Crystal  Space group  System  Functional  Remark  Result  experimental value
Zr2RuSi2  Immm  +1% uniaxial strain along [001]  TM  -  atomic volume 16.6 A^3/atom  -
In5As3Sb2  R3m  -  DFT (PBEsol)  without LO-TO splitting  highest-frequency Γ mode without LO–TO splitting 208 cm-1  -
MgTiRhAl  F-43m  -  SCAN  -  calculated smallest valence-to-conduction band gap at the same k-point 1.421 eV  -
BaMg2InGa  No. 42  -  r2SCAN meta-GGA  -  density of states within about 0.4 eV of the Fermi energy 0.516 states/eV per atom  -
Si2GeSn  No. 156  -2% (10-10) biaxial strain  r2SCAN meta-GGA  -  calculated E_g 0.00 eV  -
TiFeCoSi  No. 119  -  DFT (PBEsol)  -  atomic volume 11.3 A^3/atom  -
AlP  P42/mnm  +1.5% biaxial strain in the (100) plane  DFT-LDA  -  lowest optical phonon frequency at Γ (imaginary shown as negative) 47.66 cm-1; average electronic part of the relative permittivity 8.207; n_avg (long-wavelength limit, mean over directions) 2.865  unstrained AlP (F-43m): electronic permittivity = 7.54; unstrained AlP (zincblende, F-43m): refractive index = 3 (300 K)
cadmium cyanamide  No. 166  [11-20]–[1-100] shear strain: +2.4%  r2SCAN meta-GGA  -  strain-induced change in total energy 0.712 meV/atom; shear stress τ 0.720 GPa  -
Cu6AsN  No. 225  -  TPSSh  doubtful: the cell and its end members may not have kept one structure  mixing energy relative to Cu3N and Cu3As in the Pm-3m structure 20.66 meV/atom  -
Sn4SSe2Te  No. 123  -  DFT (PBEsol)  -  E_f -0.38 eV atom⁻¹  -
Ti2Ni  No. 139  using the Ti2Pd cell parameters  MACE-MPA-0 (machine-learned potential)  without LO-TO splitting  highest-frequency Γ mode without LO–TO splitting 275 cm-1  -
TaRuAs  No. 216  using the VRuAs cell parameters  HSE12s  -  calculated E_g 1.20 eV  -
MnPbAl2  No. 139  using the MnGaAl2 cell parameters  HSE06 hybrid DFT  -  density of states within about 0.2 eV of the Fermi energy 0.280 states/eV per atom; spin polarization near the Fermi level 8.35 %; maximum local spin moment 3.896 Bohr magnetons  -
V7Rh  No. 229  -  DFT (PBEsol)  -  atomic volume 12.9 A^3/atom  -
CuPd2Sn  Fm-3m  -  r2SCAN meta-GGA  -  atomic volume 15.4 A^3/atom  -
Sr2NBr  R3m  -  r2SCAN meta-GGA  -  E_f -1.56 eV atom⁻¹  -